Calculated properties

cubic SrF2 (Fm-3m, cubic) by r2SCAN -> static dielectric constant ε0 6.7; vs experimental value: static permittivity = 6.5 (300 K, at 500 Hz-100 GHz)
NaBrO3 (P213, cubic) by PBE -> static dielectric constant ε0 6.4; vs experimental value: static permittivity = 5.7 (298 K, unclamped, at 1 kHz)
BaZnF4 (Cmc21, orthorhombic) by PBE -> static dielectric constant ε0 14.3
Cs2W3O9(TeO3) (P63, hexagonal) by B3LYP -> static dielectric constant ε0 19.8
perovskite NdScO3 by HSEsol -> static dielectric constant ε0 21.8; vs experimental value: static permittivity = 27 (polycrystal, 298 K)
X2-Y2SiO5 by HSE06+D3 -> static dielectric constant ε0 10.7; vs experimental value: static permittivity = 10.39 (monoclinic, single crystal, along b, 296 K, multi-mode whispering gallery microwave resonator)
Mg3(BO3)2 (Pnnm) by r2SCAN+rVV10 -> static dielectric constant ε0 7.0; vs experimental value: static permittivity = 7.2 (powder, microwave dielectric measurement)
CsCl-type CsI (Pm-3m) by r2SCAN+D3 -> static dielectric constant ε0 6.6; vs experimental value: static permittivity = 6.54 (290 K)